DFT results

Co5 Sc6 [Immm] was studied in DFT (r2SCAN), where its root-mean-square Fermi velocity equals 3.02 10⁵ m/s, its plasma frequency along a equals 2.45 eV, its plasma frequency along b equals 2.84 eV and its plasma frequency along c equals 1.67 eV. Hf7 Na1 O16 Sr1 [P1] was studied in PBE0 (remark: the magnetic order is undecided), where its net moment equals 0.04 μB per atom. The (11-1) surface of VO2(M1) [P21/c] was studied in r²SCAN+U, where its adsorption energy of H2O on a metal or metalloid ion equals -0.84 eV, its adsorption energy of NH3 on a metal or metalloid ion equals -1.07 eV and its adsorption energy of H2O on a metal or metalloid ion less that of NH3 equals 0.23 eV. Within RPBE, In1 N1 Zr3(100) surface [Pm-3m] (remark: on the Zr2N side of (100), next to Zr) is found to have a barrier to splitting adsorbed N2 in RPBE of 0.68 eV and an energy of N2's fragments side by side in RPBE of -2.97 eV. Sc17TiMo3O36 [P1] was studied in hybrid DFT (HSE06), where its theoretical band gap equals 1.66 eV. Within DFT (r2SCAN), Co1 La6 Pd2 [P2_1/c] is found to have a density of 6.69 g/cm³, an energy above competing phases of 38 meV/atom, a cohesive energy of 4.43 eV/atom and a states at Fermi level of 1.03 per eV per atom. Within r²SCAN+U, a neutral Fe vacancy defect in orthorhombic neodymium ferrite (remark: 4f moments left out) is found to have a change of the net moment by a vacancy of 2 μB. Within HSE06+D3, SmAsTe [Pnma] is found to have a density of 7.90 g/cm³ and an energy above competing phases of -117 meV/atom. Co1 Sn1 Y1(201) surface [Pnma] was studied in DFT (r2SCAN), where its surface energy equals 1.32 J/m². Within DFT (r2SCAN), Al1 Fe1 O6 Sr2 [P4/mmm] is found to have a density of 5.38 g/cm³, an energy above competing phases of 19 meV/atom, a cohesive energy of 5.49 eV/atom and a states at Fermi level of 0.24 per eV per atom. Within DD-RSH-CAM with spin-orbit coupling, caesium zirconate (Cs2ZrO3) [Cmcm] is found to have a theoretical band gap of 7.15 eV. Cs3 In1 O3 [C2/m] was studied in DFT (r2SCAN), where its binding energy of a hydrogen-like donor equals 60.4 meV, its orbital radius of a hydrogen-like donor equals 9.9 Å and its static permittivity that screens a point charge equals 13.2. As1 B1 O3 Sr3 [P6_3/mmc] was studied in an estimate of Eu²⁺'s light (r²SCAN+U ΔSCF and a learned potential's force constants), where its estimated Stokes shift of Eu²⁺ equals 0.22 eV and its estimated width of Eu²⁺'s emission band at 300 K equals 196 meV. Mn1 Ni4 Zn3(01-18) surface [R-3m] was studied in RPBE, where its adsorption energy of S by RPBE equals -2.09 eV. Within r²SCAN+rVV10, Mo1 O6 Sr2 Zn1 [I4/m] is found to have a density of 5.84 g/cm³, an energy above competing phases of -13 meV/atom and a cohesive energy of 5.50 eV/atom. Cd1 P1 Sb1 Sn1 [Cc] was studied in the study of doping limits (r²SCAN, against HSE06's band edges), where its p-type doping limit above the valence-band top equals -0.10 eV, its n-type doping limit below the conduction-band bottom equals -0.39 eV and its lower doping limit equals -0.39 eV. Hg8 Tl1 [I4/mmm] was studied in r²SCAN+rVV10, where its energy of formation equals -0.03 eV per atom. Within DFT (r2SCAN), ordered Ge0.1Si2.9N4 [Pm] is found to have an energy of formation of -1.24 eV per atom. Co8 O23 Sr8 [I4/mmm] was studied in DFT (r2SCAN) (remark: the magnetic order is undecided), where its largest atomic moment equals 2.29 μB, its magnetisation equals 0.47 T and its size of the spin polarisation at Fermi level equals 6 %. As1 Ga1 Se1 [Pbam] was studied in r²SCAN+rVV10, where its shear modulus equals 16 GPa and its Young's modulus equals 39 GPa. Within DFT (r2SCAN), C4 Ti3 V1 [R-3m] is found to have a net moment of 0.00 μB per atom. Within DFT (r2SCAN), the (110) surface of TlTi8Nb8Sb7O48 [P1] is found to have a surface energy of 0.87 J/m². Sn3 Sr1 Te4 [P4/mmm] was studied in r²SCAN+rVV10, where its volume equals 33.2 Å³ per atom. Within hybrid DFT (HSE06), NiSO4 [Cmcm] is found to have a theoretical band gap of 5.09 eV.